Simulation summary

crystal & symmetry & system & theory & remark & result & experimental value \\
\hline
Al2In2AsN3 & P3m1, trigonal & - & PET-OMAD-S (machine-learned potential) & - & mean atomic volume 15.3 Å3/atom & - \\
AuCd5 & P-62m & on the lattice of AuAg5 & HISS & - & electronic density of states near the Fermi level (within about 0.2 eV) 0.182 states/eV per atom & - \\
ordered Ca2CdSb0.5As0.5Bi & Cm, monoclinic & using the Ca4Zn2SbAsBi2 cell parameters & HSE & - & computed E_g 0.75 eV & - \\
ordered PbSn2Te1.5Se1.5 & C2/m, monoclinic & - & PET-OMAD-S (machine-learned potential) & - & transverse elastic wave velocity in the polycrystal 1.689 km/s; Θ_D (elastic) 182.1 K & - \\
Cd3HgSb4AsP3 & Cm & - & HSE & - & computed E_g 0.00 eV & - \\
M-type TaLuO4 & - & -1.5% axial strain along [001] at fixed cross-section & GGA-PBEsol & - & low-frequency dielectric constant 19.4 & unstrained TaLuO4 (M'-type fergusonite, P2/a, P2/c): static permittivity = 16.2 (ceramic, 300 K, infrared reflectivity fit) \\
ordered Mg0.2Hg0.4Zn0.4Te & R3m, rhombohedral & - & r²SCAN+D3(BJ) & - & hole effective mass m_h* harmonically averaged over directions 0.163 m_0 & - \\
BiCdRbF6 & P312, trigonal & - & GGA-PBEsol & - & mean atomic volume 20.7 Å3/atom & - \\
SnAlRe & I4mm, tetragonal & - & SOGGA & - & elastic stiffness coefficient c33 321.6 GPa; elastic stiffness coefficient c44 159.2 GPa; Poisson's ratio (Voigt–Reuss–Hill average) 0.215; v_L (polycrystal) 5.611 km/s; transverse elastic wave velocity in the polycrystal 3.382 km/s; Θ_D (elastic) 440.8 K & - \\
Rh & R-3m, rhombohedral & - & r²SCAN & - & intrinsic resistivity at 300 K 9.8 μΩ·cm & Rh (Fm-3m): resistivity = 4.55 μΩ cm (273 K, electrical conductivity) \\
Y2BiO2 & I4/mmm & +2.4% biaxial strain in the (100) plane & r²SCAN+SOC & doubtful & E(ε) − E(0) 6.325 meV per atom & - \\
H3OI & R3m, rhombohedral & - & HSE06+D3 & doubtful: two programs disagree under rVV10 & lattice parameter c 10.60 Å & - \\
Rb2SCl6 & Fm-3m, cubic & uniaxial strain ε = -0.5% along [111] & PET-OMat-S (machine-learned potential) & - & mean atomic volume 29.4 Å3/atom & - \\
ThMgLi2Te4 & P2/m, monoclinic & - & GGA-PBEsol & without LO-TO splitting & top zone-centre optical mode 253 1/cm & - \\
CsAgMgTe2 & I-4m2 & +3% uniaxial strain along [100] & r²SCAN & - & frequency of the lowest Γ-point optical mode (negative values denote imaginary frequencies) 40.66 1/cm; mean clamped-ion dielectric constant 5.351; zero-frequency electronic refractive index (directional average) 2.313 & - \\
Mg2SnSiAs4 & I-4 & - & BEEF-vdW & - & elastic stiffness coefficient c13 40.54 GPa; elastic stiffness coefficient c33 66.97 GPa; elastic stiffness coefficient c44 35.34 GPa; Poisson's ratio (Voigt–Reuss–Hill average) 0.285; v_L (polycrystal) 4.679 km/s; transverse elastic wave velocity in the polycrystal 2.566 km/s & - \\
MnScRbCl6 & P312, trigonal & - & DFT-LDA & - & maximum atom-resolved spin moment 4.295 μB & - \\
CuLa3GeSe7 & P63, hexagonal & - & r²SCAN+D3(BJ) & - & mean atomic volume 25.4 Å3/atom & volume = 25.46 Å³/atom (diffraction) \\
Ga2Al2TeS3Se2 & P1 & - & r²SCAN & - & hole effective mass m_h* harmonically averaged over directions 1.236 m_0; maximum phonon frequency at Γ (simulation cell) 486.5 1/cm; enthalpy of mixing ΔH_mix from the Cm end members GaAlS2Se and GaAlTe2Se 14.79 meV per atom & - \\
MgSrCs2I2Br4 & I4/mmm, tetragonal & using the Cs2CaMgI2Br4 cell parameters & HSE & - & computed E_g^dir 5.027 eV & - \\
Mg3Zn2Se5 & I-4m2 & - & SevenNet-l3i5 (machine-learned potential) & - & incompressibility 47 GPa & - \\
Zn5CdTe6 & R3m, rhombohedral & - & DD-RSH-CAM & - & computed E_g 2.20 eV & - \\
ordered CuBS1.5Se0.5 & C2, monoclinic & biaxially strained by -2% in the (001) plane & PET-OMat-S (machine-learned potential) & - & E(ε) − E(0) 7.062 meV per atom; average in-plane stress (tensile positive) -3.875 GPa & - \\
In2AlGaS4 & I-42m & - & GGA-PBEsol & - & elastic stiffness coefficient c33 116.3 GPa; elastic stiffness coefficient c44 24.75 GPa; Poisson's ratio (Voigt–Reuss–Hill average) 0.230; v_L (polycrystal) 4.192 km/s; transverse elastic wave velocity in the polycrystal 2.481 km/s; Θ_D (elastic) 291.3 K & - \\
Cu2Mg2Cd & I4/mmm, tetragonal & - & MS1 & - & computed E_g 0.00 eV & - \\
TaGaBa2O6 & Fm-3m, cubic & - & r²SCAN & doubtful & electron effective mass 1.24 m_0 & - \\
VS2 & P63mc, hexagonal & - & r²SCAN+rVV10 & - & mean atomic volume 17.8 Å3/atom & - \\
In4ZrY & F-43m, cubic & - & AM05 & - & mean atomic volume 22.9 Å3/atom & - \\
MoSi2-type AlCr2 & - & - & PBEsol+DMFT & - & largest local d moment surviving at long times in the paramagnet 0.245 μB; largest unscreened (instantaneous) d-shell local moment 1.942 μB; mass enhancement m*/m 1.323 & - \\
ordered Cd0.25Hg0.25Zn0.5S & I-42m, tetragonal & using the MgHgZn2S4 cell parameters & r²SCAN+D3(BJ) & - & low-frequency dielectric constant 10.4 & - \\
RhMnHf2 & P4/mmm, tetragonal & +1.6% axial strain along [110] at fixed cross-section & GGA-PBEsol & - & frequency of the lowest Γ-point optical mode (negative values denote imaginary frequencies) 78.24 1/cm & - \\
Zr4NiSi & I422 & - & WC & doubtful: it includes the strain energy of another functional's geometry & E_f -0.55 eV atom⁻¹ & - \\